First-principles data

Compound; Symmetry; System; Functional; Remark; Result; experimental value
Y₂CrZnAs₂O₂; No. 115; -; r²SCAN + SOC; -; "Cr orbital magnetic moment (spin quantization axis along c) 0.000 μ_B; Cr orbital magnetic moment (spin quantization axis along a) -0.002 μ_B"; -
Sr₅NbN₄F₂; No. 38; -; r²SCAN shifted to the HSE06 gap; -; "calculated E_onset − Eg 0.37 eV; absorption threshold for vertical transitions at α = 10 μm⁻¹ 1.51 eV; α at 589 nm (direct transitions only) 6.7 per μm; ideal PCE at 0.5 μm absorber thickness (direct transitions only) 21.5 %"; -
Sb (0001)/α-cristobalite-structured SiO₂ (001); -; -; r²SCAN+rVV10; this method failed a lab check: a work of adhesion's change between two substrates; "interface separation energy 0.15 J/m^2; adhesion energy Wad (capped at twice the metal's surface energy) 0.15 J/m^2; equilibrium wetting angle θeq 120 deg"; -
Y₃WB₇; No. 63; -; r²SCAN + SOC; The undoped crystal's own electrons and holes change the coefficient by 10 μV/K or more up to 10²¹ per cm³ at 300 K, up to 10²¹ at 600 K and up to 10²¹ at 900 K, and the second set's often at heavier doping and lower temperature too. Those values, of which some even have their sign reversed, hang on the overlap, and on giving electrons and holes the same relaxation time. r2SCAN can close a real gap. HSE06 gives these bands no gap; "thermopower S (undoped, b direction, 600 K) -9 uV/K; thermopower S (undoped, b direction, 900 K) -13 uV/K"; -
TaSn2 on In2AsP(001); -; -; r2SCAN; -; energy per unit interface area 0.70 J/m^2; -
Mg3La on Ga2AsP(001); -; -; r²SCAN with HSE06 band edges; this method failed its lab check; "electron Schottky barrier 0.63 eV; hole Schottky barrier 1.17 eV"; -
In₂AlAs₃; No. 119; V_As defect, Wyck. 2c, x/a = 0, y/b = 0.5, z/c = 0.25; HSE06; further charges may be stable; "(-/+) transition level above the valence band 0.70 eV; (-/+) transition level below the conduction band 0.42 eV"; -
MnAl; No. 141; -; r²SCAN + SOC; -; "Mn orbital magnetic moment (spin quantization axis along c) 0.011 μ_B; Mn orbital magnetic moment (spin quantization axis along a) 0.015 μ_B"; -
SrCuSF; P4/nmm; -; GW (G0W0 from r²SCAN); -; calculated band gap 3.16 eV; band gap = 3.1 eV
NiIr; No. 166; -; r2SCAN; -; "principal component of the electric field gradient at the iridium site 5.01 ×10²¹ V/m²; iridium electric field gradient (EFG) asymmetry parameter 0.00; Ir NQCC (absolute value) 98.8 MHz; highest nuclear quadrupole resonance frequency of iridium 49.4 MHz"; -
BaTeS₃; No. 62; -; r²SCAN + SOC; -; thermopower of the undoped material at 900 K assuming DOS-proportional scattering -355 uV/K; -
Pt₃Ga₂Sn; No. 11; -; r2SCAN; -; T_lum (film thickness 10 nm) 32 %; -